Computed values

formula  space group  system  method  remark  result  measured
B1 NaCl  -  Br substituting for Cl, sublattice concentration 1/16  PBE  -  energy of substitution 0.43 eV  -
Ga2AlB2P5  R3m, rhombohedral  (11-20) slab, 7.2 Å thick film  PBE  -  E_vac − E_VBM 5.35 eV  -
wurtzite MgO  P63mc  (11-20) surface, 16.5 Å film  r2SCAN+D4  -  E_vac − E_VBM 5.86 eV  MgO (Fm-3m): ionisation energy = 6.7 eV (MIES)
KMgP  Cmme, orthorhombic  neutral Cu in an interstitial position, -4.5% biaxial strain in the (110) plane of the ordered structure, 24-atom supercell, referenced to the pure elements  AM05  doubtful: it includes the strain energy of another functional's geometry  E_f 3.02 eV  -
ordered GaTe0.5Se0.5  P3m1, trigonal  sheet, 4-layer-thick film  HSE06@PBE  -  computed minimum direct band gap 0.972 eV  GaTe0.5Se0.5 (alloy, monoclinic, C2/m): band gap = 1.8 eV (nanostructure, photoluminescence)
NbMoCo4  F-43m  Zr substituting for Nb, 1 in 4  vdW-DF-cx  -  DOS near E_F (about ±0.4 eV) 1.639 states/eV per atom; net spin magnetization integrated over the cell 0.027 Bohr magnetons; maximum site-projected spin moment 0.003 Bohr magnetons  -
CoF2  P42/mnm, tetragonal  neutral vacant F site, biaxially strained by -1.6% in the (001) plane, cell of 24 atoms  PW91  -  computed E_LUMO − E_HOMO 0.070 eV  -
rhombohedral CrCl3  R-3, rhombohedral  -  HSE06  -  maximum site-projected spin moment 2.776 Bohr magnetons  ordered moment = 2.86 μB (single crystal, for Cr, 5.5 K, single-crystal neutron diffraction)
B2 NiAl  Pm-3m  (110) surface, 10.2 Å film  PBE  -  E_surf 1.59 J/m^2  -
MnPtS4  -  sheet  WC  -  maximum site-projected spin moment 2.923 Bohr magnetons  -
MgGeN2  P3m1, trigonal  (11-20) slab, 11.2 Å thick film  PBEsol+D3  -  EA 3.95 eV  -
wurtzite ZnTe  P63mc  (11-20) surface, 4.4 Å film  LDA  -  computed band gap 2.82 eV  ZnTe (P63mc): optical gap = 3.13 eV (nanostructure, 1.5 nm, (11-20) face, UV-Vis absorption)
FeCo2  P-3m1, trigonal  (0001) slab, 12.1 Å thick film  PBE  -  net spin moment 1.91 Bohr magnetons per atom  -
Li2Se  Immm, orthorhombic  Zn substituting for Li, 12.5% Zn doping, +0.5% biaxial strain in the (110) plane  B3LYP  -  computed E_LUMO − E_HOMO 0.000 eV  -
ThCr2Si2-type SrCo2P2  -  (1 0 1) slab, 10.6 Å thick film  PBE  -  vacuum work function 4.37 eV  -
Cs2ZrPAs  Immm, orthorhombic  (1 0 0) slab, 10.3 Å thick film  PBE  -  nearest-neighbor distance averaged over all atoms 2.923 Å; slab thickness d between the centres of the outermost atoms 9.130 Å; closest atom–atom distance 2.401 Å  -
Ruddlesden-Popper Ba2PbO4  -  -  WC  -  computed band gap 1.38 eV  band gap = 1.7 eV (tetragonal, powder)
L11 PtAg  R-3m  (10-10) surface, 4.9 Å film  PBE  -  E_surf 1.33 J/m^2  -
ordered Ge0.7Si0.3  Cm, monoclinic  Al substituting for Ge (site 4 of 7), sublattice concentration 1/21  PBE  -  lattice constant a 6.951 Å; cell parameter along the b axis 4.015 Å; cell parameter along the c axis 16.54 Å; mean dopant–neighbour distance over the 4 closest atoms 2.462 Å; volumetric strain based on volume per atom 0.255 %  -
ordered Hf0.8Ti0.2N  I4/mmm, tetragonal  (1 1 0) slab, 6.7 Å thick film  PBEsol  -  vacuum work function 2.37 eV  -
TlTiPSe5  C2/m, monoclinic  -  AM05  -  formation energy -0.59 eV/atom  -
post-perovskite MgGeO3  -  neutral vacant O site (4-fold site), 30 atoms/cell  PBEsol  -  computed largest energy gap near the Fermi level 2.081 eV; computed E_LUMO − E_HOMO 2.081 eV  undoped MgGeO3 (Pbca): optical gap = 5.68 eV (polycrystal, 295 K, diffuse reflectance)
LaI3  R-3  -  PBE+D3(BJ)  -  V/N 46.2 Å^3/atom  -
fcc Ni  -  -  LDA  -  lattice constant a 3.423 Å  a = 3.524 Å (fcc)